{"compound": "tetragonal MnLi2F6", "space_group": "P42/mnm, tetragonal", "system": "biaxially strained by -0.8% in the (001) plane", "method": "PBEsol", "unit-cell parameter a [Å]": 4.533, "c [Å]": 8.819, "ρ_calc [g/cm³]": 3.350, "average nearest-neighbor distance [Å]": 1.851, "shortest bond length from F to its first coordination sphere [Å]": 1.814, "longest F–neighbour distance in the first coordination sphere [Å]": 2.040}
{"compound": "orthorhombic GaCuAsCl", "space_group": "I212121, orthorhombic", "system": "biaxially strained by -2.4% in the (100) plane", "method": "PBE", "unit-cell parameter a [Å]": 5.933, "lattice constant b [Å]": 5.815, "c [Å]": 10.50, "ρ_calc [g/cm³]": 4.468, "average nearest-neighbor distance [Å]": 2.402, "shortest bond length from Ga to its first coordination sphere [Å]": 2.405}
{"compound": "tetragonal Ga3Fe", "space_group": "P42/mnm, tetragonal", "system": "biaxially strained by +2% in the (001) plane", "method": "r2SCAN", "unit-cell parameter a [Å]": 6.310, "c [Å]": 6.355, "ρ_calc [g/cm³]": 6.957, "average nearest-neighbor distance [Å]": 2.378, "shortest bond length from Fe to its first coordination sphere [Å]": 2.377, "longest Fe–neighbour distance in the first coordination sphere [Å]": 2.806, "lab value": "unstrained Ga3Fe (tetragonal Ga3Fe type, P42/mnm): a = 6.263, c = 6.555 Å (powder, X-ray diffraction)"}
{"compound": "monoclinic Sn4AgAuPd4", "space_group": "Pm, monoclinic", "method": "r2SCAN", "unit-cell parameter a [Å]": 5.641, "lattice constant b [Å]": 4.498, "c [Å]": 7.703, "ρ_calc [g/cm³]": 10.24, "average nearest-neighbor distance [Å]": 2.707, "angle between the a and c axes of the conventional cell [°]": 90.51}
{"compound": "orthorhombic Zn2Co2Pr", "space_group": "Cmcm, orthorhombic", "method": "PBE", "unit-cell parameter a [Å]": 5.994, "lattice constant b [Å]": 10.11, "c [Å]": 5.680}
{"compound": "monoclinic MgLi4", "space_group": "C2/m, monoclinic", "method": "PBEsol", "unit-cell parameter a [Å]": 13.96, "lattice constant b [Å]": 4.931, "c [Å]": 2.978, "ρ_calc [g/cm³]": 0.860, "average nearest-neighbor distance [Å]": 2.866, "angle between the a and c axes of the conventional cell [°]": 101.2}
{"compound": "SnWO5", "space_group": "Pm", "system": "at 16 GPa", "method": "PBE", "unit-cell parameter a [Å]": 3.658, "lattice constant b [Å]": 3.712, "c [Å]": 6.339, "ρ_calc [g/cm³]": 7.382, "average nearest-neighbor distance [Å]": 1.892, "shortest bond length from O to its first coordination sphere [Å]": 1.795}
{"compound": "half-Heusler SnNiTi", "space_group": "F-43m, cubic", "method": "PBEsol", "unit-cell parameter a [Å]": 5.866, "ρ_calc [g/cm³]": 7.415, "average nearest-neighbor distance [Å]": 2.540, "lab value": "a = 5.941 Å (quoted from Jeitschko), density = 7.14 g/cm³ (AgAsMg type, powder, X-ray density)"}